## rhombohedral BaCaBiPO6 (R3, no. 146)
DFT-HSE06 results
theoretical VBM–CBM gap: 4.0 eV

## tetragonal Ti2W2Ru intermetallic (I4/mmm, no. 139)
DFT-r2SCAN results
theoretical VBM–CBM gap: 0.0 eV

## orthorhombic CdAu5Ag2 intermetallic (Immm, no. 71)
MS-PBEl results
theoretical VBM–CBM gap: 0.0 eV

## H2GaCl5 (P1)
HSE06+D3(BJ) results
theoretical VBM–CBM gap: 5.9 eV

## černýite (copper cadmium tin sulphide), at 6 GPa
AM05 results
theoretical VBM–CBM gap: 0.2 eV
observed: Cu2CdSnS4 (tetragonal, I-42m) at ambient pressure: band gap 1.38 eV

## half-Heusler TiPdGe
PBE0 results
theoretical VBM–CBM gap: 1.6 eV

## L21 TaRu2Al
DFT-HSE06 results
remark: doubtful
theoretical VBM–CBM gap: 0.5 eV

## monoclinic Hg2ZnSeTe2 (Cm, no. 8)
HSEsol results
theoretical VBM–CBM gap: 0.3 eV

## 3R-molybdenum(IV) selenide, -1.6% [0001] uniaxial strain
GFN1-xTB (tight binding) results
remark: doubtful: it relaxed to a cell whose proportions differ from the given one's by over 8%
theoretical VBM–CBM gap: 0.9 eV
observed: MoSe2 (3-layer polytype, R3m): optical gap 1.4 eV (nanostructure, 2 layers, 4 K, photoluminescence)

## cubic Ba2AuP (barium gold phosphide) (Fm-3m, no. 225)
mBJ results
theoretical VBM–CBM gap: 1.1 eV

## Ba3Sc2ZrO9 (P-3m1), +1.5% biaxial strain in the (11-20) plane
HSEsol+SOC results
theoretical VBM–CBM gap: 0.0 eV

## tetragonal ZnIn2 intermetallic (I4/mcm, no. 140)
HSE12s+SOC results
theoretical VBM–CBM gap: 0.0 eV